Simulation summary

rhombohedral Hf<sub>2</sub>InC (hafnium indium carbide) (R-3m, rhombohedral) by r2SCAN → lowest optical phonon frequency at Γ (imaginary shown as negative) 83.11 cm-1
cubic SnF<sub>4</sub> (tin(IV) fluoride) (I-43m, cubic), under an applied pressure of 6 GPa by HSE06+D3 → computed energy band gap 4.03 eV
tetragonal ZrMoSi<sub>6</sub> (P4/mmm, tetragonal) by MACE-MPA-0 (machine-learned potential) → volume per atom 14.6 Å^3/atom
monoclinic Ag<sub>2</sub>CaCl<sub>4</sub> (C2/m, monoclinic) by PBEsol → volume per atom 25.0 Å^3/atom
rhombohedral ordered Ge<sub>0.25</sub>Si<sub>0.75</sub> (R3m, rhombohedral), under biaxial strain of -1.6% in the (0001) plane by r2SCAN → volume per atom 20.2 Å^3/atom
Y2Ir2Cu (Immm), -4.5% uniaxial strain along [010], other dimensions held by MACE-MPA-0 (machine-learned potential) (remark: without LO-TO splitting) → highest optical phonon frequency at Γ 221 cm-1
orthorhombic B<sub>4</sub>PAsSb<sub>2</sub> (Pmm2, orthorhombic), under an applied pressure of 3 GPa by r2SCAN → distance from phosphorus to the furthest atom in its first coordination sphere 2.040 Å, relative change in volume ΔV/V<sub>0</sub> -2.257 %
monoclinic CdGe<sub>2</sub>Cl<sub>6</sub> (C2/m, monoclinic) by r2SCAN+rVV10 (remark: without LO-TO splitting) → highest optical phonon frequency at Γ 260 cm-1
monoclinic BeZn<sub>4</sub>Se<sub>2</sub>Te<sub>3</sub> (Cm, monoclinic), under an applied pressure of 2 GPa by evGW0@r2SCAN → computed energy band gap 2.74 eV
orthorhombic Y<sub>2</sub>NiAg (Amm2, orthorhombic) by SOGGA → volume per atom 21.4 Å^3/atom
tetragonal AuMnSb (P4/nmm, tetragonal) by r2SCAN (remark: not the ground state; doubtful) → volume per atom 22.8 Å^3/atom [experiment: AuMnSb (F-43m): volume 21.58 Å³/atom (diffraction)]
monoclinic BiSbS<sub>3</sub> (P2<sub>1</sub>/m, monoclinic) by HSE06 (remark: without LO-TO splitting) → highest optical phonon frequency at Γ 331 cm-1
orthorhombic Hf<sub>3</sub>Mn<sub>2</sub>In (Cmmm, orthorhombic), with the lattice vectors of Hf<sub>3</sub>Ti<sub>2</sub>In by r2SCAN (remark: without LO-TO splitting) → highest optical phonon frequency at Γ 167 cm-1
monoclinic ordered Sc<sub>0.5</sub>Ga<sub>0.5</sub>N (Cm, monoclinic), +1% [010] uniaxial strain by PBEsol → lowest optical phonon frequency at Γ (imaginary shown as negative) 131.8 cm-1
cubic AlN (aluminum nitride) (F-43m, cubic) by WC → volume per atom 10.5 Å^3/atom [experiment: AlN (P63mc): volume 10.43 Å³/atom (diffraction)]
BaTlO6I (P312) by WC (remark: doubtful) → m<sub>h</sub>* (harmonic average over directions) 5.842 m₀